When hexagonal Ni₃In (-2.4% uniaxial strain parallel to [1-100]) is calculated with PET-OMat-S (machine-learned potential) (remark: without LO-TO splitting), the highest Γ-point phonon frequency is 265 cm-1. We ran DFT (PBEsol) on CoMn₈ [I4/mmm] (remark: not the ground state; doubtful; without LO-TO splitting) and found that its highest Γ-point phonon frequency is 276 cm-1. We ran GFN1-xTB (tight binding) on MgTi₂O₄ spinel [Fd-3m] ((110) plane strained biaxially by +3%) (remark: without LO-TO splitting) and found that its highest Γ-point phonon frequency is 531 cm-1. When Co₂Al₂Si [P-3m1] (uniaxial strain ∥ [0001]: +2%, transverse dimensions constant) is calculated with HSE06 hybrid DFT (remark: without LO-TO splitting), the highest Γ-point phonon frequency is 384 cm-1. We ran HSE06 hybrid DFT on Sr2ScNbO6 [Fm-3m] (on the lattice of Ba2ScNbO6) (remark: without LO-TO splitting) and found that its highest Γ-point phonon frequency is 816 cm-1. When BaHgGa2Al [I-4m2] is calculated with r2SCAN meta-GGA (remark: without LO-TO splitting), the highest Γ-point phonon frequency is 228 cm-1. When EuAgSn₃ [I4mm] is calculated with PET-OMat-S (machine-learned potential) (remark: without LO-TO splitting), the highest Γ-point phonon frequency is 173 cm-1. When VCu₃ [Fm-3m] is calculated with DFT (PBEsol) (remark: without LO-TO splitting), the highest Γ-point phonon frequency is 264 cm-1. We ran r2SCAN meta-GGA on hexagonal LiO [P6₃/mmc] ([0001]–[11-20] shear strain: +4.5%) (remark: without LO-TO splitting) and found that its highest Γ-point phonon frequency is 837 cm-1. As measured, unstrained LiO (P63/mmc) has a highest zone-centre phonon of 790 cm⁻¹ (powder, Raman). We ran HSE06 hybrid DFT on C11b Ti₂Pd (+1.5% biaxial strain parallel to (110), zero out-of-plane strain) (remark: without LO-TO splitting) and found that its highest Γ-point phonon frequency is 311 cm-1. We ran DFT (PBEsol) on InGaS₂ [C2/c] (remark: without LO-TO splitting) and found that its highest Γ-point phonon frequency is 376 cm-1. We ran HSE06 hybrid DFT on V4FeW3 [Im-3m] (+1.8% shear strain between [110] and [001]) (remark: without LO-TO splitting) and found that its highest Γ-point phonon frequency is 333 cm-1. When Bi₂WO₆ [Aea2] (at p = 6 GPa) is calculated with r2SCAN meta-GGA (remark: without LO-TO splitting), the highest Γ-point phonon frequency is 1033 cm-1. As measured, Bi2WO6 (orthorhombic Aurivillius, Pca21) at ambient pressure has a highest zone-centre phonon of 816 cm⁻¹ (powder, 300 K, Raman). We ran PET-OMat-S (machine-learned potential) on Ga₂B₄As₃Sb₃ [P3m1] ((0001) plane strained biaxially by +1%) (remark: without LO-TO splitting) and found that its highest Γ-point phonon frequency is 633 cm-1. We ran DFT (PBEsol) on CsNaPH [P3m1] (remark: without LO-TO splitting) and found that its highest Γ-point phonon frequency is 2162 cm-1. We ran DFT (PBEsol) on SrAgPt₂Sn [I-4m2] (remark: without LO-TO splitting) and found that its highest Γ-point phonon frequency is 162 cm-1. When MnCo₂Ga₃ [P4/mmm] is calculated with r2SCAN meta-GGA (remark: without LO-TO splitting), the highest Γ-point phonon frequency is 252 cm-1. When SrCaLi [P4/nmm] is calculated with PET-MAD-S 1.6 (machine-learned potential) (remark: without LO-TO splitting), the highest Γ-point phonon frequency is 247 cm-1. We ran DFT (PBEsol) on Ru2IrNi [Pmm2] (remark: without LO-TO splitting) and found that its highest Γ-point phonon frequency is 238 cm-1. We ran r2SCAN meta-GGA on BaSr₂CaSe₄ [P2/m] (remark: without LO-TO splitting) and found that its highest Γ-point phonon frequency is 187 cm-1. We ran DFT (PBEsol) on Pd₆GeSi₂ [P-6] (remark: without LO-TO splitting) and found that its highest Γ-point phonon frequency is 370 cm-1. We ran HSE06 hybrid DFT on SrNi₂As₂ [I4/mmm] ((100) plane strained biaxially by +1.5%) (remark: without LO-TO splitting) and found that its highest Γ-point phonon frequency is 230 cm-1. When YZnIn2 [P4/mmm] is calculated with DFT (PBEsol) (remark: without LO-TO splitting), the highest Γ-point phonon frequency is 190 cm-1. When infinite-layer CaCuO₂ is calculated with DFT (PBEsol) (remark: without LO-TO splitting), the highest Γ-point phonon frequency is 603 cm-1. As measured, CaCuO2 (infinite-layer, P4/mmm) has a highest zone-centre phonon of 573 cm⁻¹ (film, 300 K, infrared reflectivity).